L12 Co3Ti, uniaxial strain ε = +0.75% along [111]
functional: PBEsol
mean atomic volume: 11.2 Å³ per atom
observed: unstrained Co3Ti (Pm-3m): volume 11.38 Å³/atom (diffraction)

Au4K2AsP (C2, no. 5), chemically ordered, I-4
functional: PBEsol
mean atomic volume: 31.0 Å³ per atom

AuAgK2Se2 (P-6m2, no. 187)
functional: HSE06
bulk modulus K: 32 GPa

In5AlN4P2 (R3)
functional: PET-OMAD-S (machine-learned potential)
lowest Γ-point phonon frequency excluding acoustic modes (imaginary reported as negative): 68.01 cm-1

Mo5W2Ta (P4/mmm, no. 123)
functional: HSE06
remark: doubtful: it includes the strain energy of another functional's geometry
E − E(I4/mmm ordering): -1.475 meV/atom

Cd2InVAs4 (I-4), +1.5% biaxial strain in the (001) plane
functional: LDA
calculated Eg: 0.00 eV

Hg2Cs2Br2I3Cl (Pm, no. 6), uniaxial ε_[001] = +1.6%, ε⊥ = 0
functional: SevenNet-0 (machine-learned potential)
remark: doubtful: it relaxed to a cell whose proportions differ from the given one's by over 8%
E_strained − E_unstrained: 2.460 meV/atom
σ (uniaxial, tension positive): -0.054 GPa

fluorite-type NiSi2
functional: PET-OMat-S (machine-learned potential)
remark: without LO-TO splitting
ω_max(Γ): 300 cm-1

Sn5S3Te2 (Immm)
functional: r²SCAN+rVV10
calculated Eg: 0.00 eV

RhCrNb2 (P4/mmm, no. 123)
functional: PBEsol
heat of formation: -0.18 eV/atom

FeSi5 (I4/mcm, no. 140), (001)-plane biaxial strain: -1%
functional: r2SCAN
near-Fermi-level density of states (DOS, window half-width ≈ 0.4 eV): 0.452 states/eV per atom
E_strained − E_unstrained: 2.652 meV/atom
average in-plane stress (tensile positive): -3.393 GPa

InBi2Se4 (R-3m)
functional: vdW-DF3-opt1
near-Fermi-level density of states (DOS, window half-width ≈ 0.2 eV): 0.582 states/eV per atom